Hf3N2O3 (Cm, #8), Se_N (site 1 of 4), 1 out of 8; TM; computed widest gap near the Fermi level 1.068 eV; computed gap between filled and empty levels 0.437 eV
GeSi2 (P21/m), neutral Si-on-Ge antisite (next to 4 Si), 48-atom cell; LDA; computed widest gap near the Fermi level 0.468 eV; computed gap between filled and empty levels 0.468 eV
Ga7P4As3 (Cm, #8), Ge_As (site 2 of 3), 1 out of 9; PBEsol (remark: doubtful); computed widest gap near the Fermi level 0.548 eV
ZnSiO3 (Ibam), Sn substituting for Si, 1 in 8; DD-RSH-CAM; computed widest gap near the Fermi level 7.787 eV; computed gap between filled and empty levels 7.787 eV
Zn3Ta2O8 (C2/c, #15), Ge_Zn (site 1 of 2), 1 out of 6; LDA; computed widest gap near the Fermi level 2.515 eV; computed gap between filled and empty levels 2.515 eV; vs expt.: undoped Zn3Ta2O8 (C2/c): band gap = 4.5 eV (powder, UV-Vis diffuse reflectance)
cubic BN, In_B, 1 out of 27; GW (G0W0 from r2SCAN); computed widest gap near the Fermi level 5.566 eV; computed gap between filled and empty levels 5.566 eV; vs expt.: undoped BN (zincblende, F-43m): band gap = 6.4 eV (300 K, indirect)
CdTiO3 (Pmc21); HSE06; computed widest gap near the Fermi level 3.965 eV; computed gap between filled and empty levels 3.965 eV; vs expt.: CdTiO3 (phase not stated): band gap = 2.8 eV
Ba3SiO5 (P-43m, #215), Sb_Si, 1 out of 4; AM05; computed widest gap near the Fermi level 1.719 eV; computed gap between filled and empty levels 0.227 eV
LiSc2BiO6 (R3, #146), neutral V_Sc (site 2 of 2), 40-atom supercell; HSE06; computed widest gap near the Fermi level 2.692 eV; computed gap between filled and empty levels 2.692 eV; net spin moment of the cell 3 μB; largest spin moment on one atom 0.703 μB
baddeleyite TiO2; HSE06; computed widest gap near the Fermi level 3.839 eV; computed gap between filled and empty levels 3.839 eV; vs expt.: TiO2 (phase not stated): band gap = 3.0 eV (bulk)
RbCrSe2 (R-3m, #166), neutral Li_i, 28-atom supercell; HSE06; computed widest gap near the Fermi level 1.222 eV; computed gap between filled and empty levels 0.315 eV; net spin moment of the cell 22 μB; largest spin moment on one atom 3.410 μB
BaTeO4 (P21/c), H substituting for O (site 3 of 4), 1 in 32; r2SCAN0; computed widest gap near the Fermi level 3.018 eV; computed gap between filled and empty levels 3.018 eV; net spin moment of the cell 1 μB; largest spin moment on one atom 0.193 μB
Ba2ZrSnO6 (Fm-3m, #225), Se_O, 1 out of 24; r2SCAN+D3(BJ); computed widest gap near the Fermi level 3.875 eV; computed gap between filled and empty levels 3.875 eV; vs expt.: undoped BaZr0.5Sn0.5O3 (alloy, Pm-3m): band gap = 4.2 eV (UV-vis diffuse reflectance at room temperature)
K2TiO3 (Cmcm, #63), Hf_Ti, 1 out of 6; B3LYP (remark: doubtful: the cell isn't fully relaxed); computed widest gap near the Fermi level 5.537 eV; computed gap between filled and empty levels 5.537 eV
triclinic La2W2O9; optB86b-vdW; computed widest gap near the Fermi level 3.139 eV; computed gap between filled and empty levels 3.139 eV
skippenite (Bi2Se2Te); LDA; computed widest gap near the Fermi level 0.703 eV; computed gap between filled and empty levels 0.703 eV; vs expt.: Bi2Se2Te (alloy, R-3m): band gap = 0.25 eV (ARPES at 10-80 K)